Simulation summary

Ba2AsI (R-3m) was studied in DFT-r2SCAN, where its mean atomic volume equals 42.2 Å^3/atom. ScNi$_{4}$Si$_{3}$ (Amm2) was studied in DFT-r2SCAN, where its mean atomic volume equals 12.4 Å^3/atom. Within DFT-r2SCAN, LaGa$_{3}$O$_{6}$ (Pbcn) is found to have a mean atomic volume of 12.1 Å^3/atom. Zr$_{6}$Si (Fmmm) was studied in DFT-r2SCAN, where its mean atomic volume equals 21.8 Å^3/atom. Hf$_{2}$SnO$_{5}$ (P2$_{1}$/c) was studied in r2SCAN+rVV10, where its mean atomic volume equals 13.5 Å^3/atom. SnCN$_{2}$ (Pnma) (nonmagnetic calculation) was studied in DFT-r2SCAN, where its mean atomic volume equals 15.8 Å^3/atom. Within DFT-r2SCAN, FeBeSi (P4/nmm) is found to have a mean atomic volume of 9.9 Å^3/atom. GaN (Pnma) (no spin) was studied in DFT-r2SCAN, where its mean atomic volume equals 13.0 Å^3/atom. When GaN (P63mc) is measured, the volume is 11.52 Å³/atom (diffraction). Within DFT-r2SCAN, ZnTaN$_{2}$ (Cmcm) is found to have a mean atomic volume of 12.8 Å^3/atom. Within r2SCAN+U, BaYNiO4 (Pnma) is found to have a mean atomic volume of 13.2 Å^3/atom. Within optB86b-vdW, BiCl (P$\bar{3}$m1) is found to have a mean atomic volume of 40.2 Å^3/atom. Within r2SCANh, Ta2NbO8 (C2/m) is found to have a mean atomic volume of 13.2 Å^3/atom. Within DFT-r2SCAN, CaIr$_{3}$ (P3m1) is found to have a mean atomic volume of 17.1 Å^3/atom. Within DFT-r2SCAN, Na$_{2}$CuCoSe$_{2}$ (Pmma) is found to have a mean atomic volume of 18.5 Å^3/atom. Within DFT-r2SCAN, SrCrTiO6 (P-1) is found to have a mean atomic volume of 13.2 Å^3/atom. BiGaCl$_{6}$ (Cm) was studied in rev-vdW-DF2, where its mean atomic volume equals 29.9 Å^3/atom. BiFe$_{3}$O$_{6}$ (Pc) was studied in r2SCAN+U+rVV10, where its mean atomic volume equals 11.2 Å^3/atom. Mg$_{3}$SnO$_{5}$ (Cmcm) was studied in DFT-r2SCAN, where its mean atomic volume equals 10.1 Å^3/atom. Within DFT-r2SCAN, TmPtScO$_{5}$ (Pbam) is found to have a mean atomic volume of 11.5 Å^3/atom. GaTa$_{3}$N$_{6}$ (P2$_{1}$/m) was studied in DFT-r2SCAN, where its mean atomic volume equals 10.7 Å^3/atom. Within DFT-r2SCAN, Ca4VO5 (C2/m) is found to have a mean atomic volume of 12.8 Å^3/atom. Co2(CN2)N (P-4m2) was studied in DFT-r2SCAN, where its mean atomic volume equals 11.2 Å^3/atom. NiHfSe$_{4}$ (P2) was studied in r2SCAN+rVV10, where its mean atomic volume equals 21.6 Å^3/atom. Au$_{2}$Hf$_{2}$O$_{5}$ (C2/m) was studied in DFT-r2SCAN, where its mean atomic volume equals 14.1 Å^3/atom.